DFT results

[CHGNet 0.3.0 (machine-learned potential)] Fe₂SiSn (P6̄m2, hexagonal), P = 3 GPa: volume = 14.7 Å³ per atom
[DFT-PBE] FeCoSi4 (R-3m), +1.2% biaxial strain in the (0001) plane: volume = 13.1 Å³ per atom
[PET-OMAD-S (machine-learned potential)] NiPtSi (P6₃/mmc, hexagonal), P = 2.5 GPa: volume = 12.3 Å³ per atom
[PET-OMAD-S (machine-learned potential)] AgCu₂Pt (R3̄m, rhombohedral), -0.8% uniaxial deformation along [0001]: energy relative to the unstrained cell = 0.555 meV/atom, uniaxial stress, positive in tension = -1.589 GPa
[DFT-PBEsol] HfTiO4 (I-4m2), +2% uniaxial strain along [001] (remark: doubtful): lowest optical phonon at the zone centre (negative if imaginary) = -76.70 cm⁻¹
[DFT-PBE] GeO₄Si (C2, monoclinic), P = 6 GPa: longest distance from Si to its first shell of neighbours = 1.639 Å, change in volume = -16.62 %
[DFT-PBEsol] Ge₂O₈SiW (Cmm2, orthorhombic): calculated band gap = 0.00 eV
[rev-vdW-DF2] Cl₆NiTi (R3, rhombohedral), under biaxial strain of +3% in the (0001) plane: lattice constant a = 6.160 Å, lattice constant c = 16.90 Å, density = 2.864 g/cm³, mean distance to the nearest neighbour = 2.365 Å, shortest distance from Ti to its first shell of neighbours = 2.360 Å, longest distance from Ti to its first shell of neighbours = 2.362 Å
[DFT-PBEsol] S₂Se₂TaW, 2D slab: density of states within about 0.2 eV of the Fermi level = 0.483 states/eV per atom
[DFT-PBEsol] InSbSe₂Te, 2D slab, +0.5% in-plane biaxial strain (remark: doubtful): electron affinity = 5.03 eV
[r2SCAN+D3(BJ)] Al2Ge4O11 (P-1), -1% uniaxial strain along [010]: lattice constant a = 5.285 Å, lattice constant b = 5.246 Å, lattice constant c = 9.466 Å, density = 3.795 g/cm³, mean distance to the nearest neighbour = 1.736 Å, shortest distance from O to its first shell of neighbours = 1.684 Å
[DFT-PBEsol] B1 PbSe: calculated band gap = 0.17 eV; vs experiment: band gap = 0.27 eV (cubic, 300 K)
[DFT (LDA)] Bi2S3, sheet, -1% biaxial strain in its plane: electron effective mass = 0.14 electron masses
[DFT (LDA)] perovskite-type BGdRh₃, -3.6% uniaxial deformation along [001]: magnetic moment = 1.40 μB per atom; vs experiment: unstrained BGdRh3 (cubic perovskite, Pm-3m): saturation moment per atom = 1.384 μB (powder, in a saturating field, SQUID magnetometry)
[rev-vdW-DF2] Mo₂Se₈VW (Pmm2, orthorhombic): volume = 20.3 Å³ per atom
[LAK] LaNaO₆Zr₂ (Pmma, orthorhombic), Pmma ordered phase, 67% dissimilar pairs (remark: doubtful: it includes the strain energy of another functional's geometry): energy relative to the Imm2 order = -8.340 meV/atom
[PET-OMAD-S (machine-learned potential)] HfNbO₆Pb₂ (P4/mmm, tetragonal): volume = 13.5 Å³ per atom
[PBE+D3(BJ)] 4H-SZn (P6₃mc, hexagonal), under biaxial strain of -1.5% in the (0001) plane: energy relative to the unstrained cell = 3.566 meV/atom, mean in-plane stress, positive in tension = -2.215 GPa
[PBE+U] La₃NiO₈Sn (Cmcm, orthorhombic): magnetic moment = 0.08 μB per atom
[PBE0] InAl5Sb6 (P3m1): calculated band gap = 2.20 eV
[PET-OMAD-S (machine-learned potential)] Cd₂MgS₂Se (P3m1, trigonal): elastic constant C44 = 13.76 GPa, Poisson's ratio (Hill average) = 0.367, longitudinal speed of sound in a polycrystal = 4.203 km/s, transverse speed of sound in a polycrystal = 1.927 km/s, elastic Debye temperature = 220.8 K
[PBE0] F₃In (Pm3̄m, cubic): calculated smallest direct gap = 7.216 eV; vs experiment: F3In (R-3c): band gap = 8.2 eV
[MS2] CdI2-type Te₂Ti, +2.4% uniaxial deformation along [11̄00]: density of states within about 0.2 eV of the Fermi level = 0.412 states/eV per atom, mean Fermi velocity = 4.725 10⁵ m/s
[WC] zincblende AlAs (F4̄3m, cubic), +1.5% strain along [111], no Poisson relaxation: electron effective mass = 0.32 electron masses; vs experiment: unstrained AlAs (F-43m): electron mass = 0.71 m_e (low temperature)
[DFT-PBEsol] MoSi₈W₃ (C2/m, monoclinic), P = 5 GPa: longest distance from W to its first shell of neighbours = 2.604 Å, change in volume = -2.072 %
[RPBE] MgO₄Zn₃ (Cc, monoclinic) (remark: doubtful: it includes the strain energy of another functional's geometry): energy relative to the Pm order = 0.195 meV/atom
[DFT-r2SCAN] I₃PbTl (Cmcm, orthorhombic), +4.5% shear deformation between [001] and [100] (remark: doubtful): hole mass (harmonic mean over directions) = 0.765 m_e
[CHGNet 0.3.0 (machine-learned potential)] DyTaO4 (P2/c), -1% uniaxial strain along [010] (remark: not the ground state): volume = 12.5 Å³ per atom; vs experiment: unstrained DyTaO4 (P2/c): volume = 12.36 Å³/atom (diffraction)
[DFT-PBEsol] OSSn (P2₁3, cubic): bulk modulus = 108 GPa
[DFT (LDA)] In2GaAlO6 (P-6m2), -3% biaxial strain in the (0001) plane: energy relative to the unstrained cell = 25.46 meV/atom, mean in-plane stress, positive in tension = -13.03 GPa
[PET-MAD-S 1.6 (machine-learned potential)] GaInO₃ (R3c, rhombohedral): volume = 11.0 Å³ per atom; vs experiment: GaInO3 (P63/mmc): volume = 11.42 Å³/atom (diffraction)
[DFT (LDA)] LaS₃Y (P3m1, trigonal): lowest optical phonon at the zone centre (negative if imaginary) = 87.31 cm⁻¹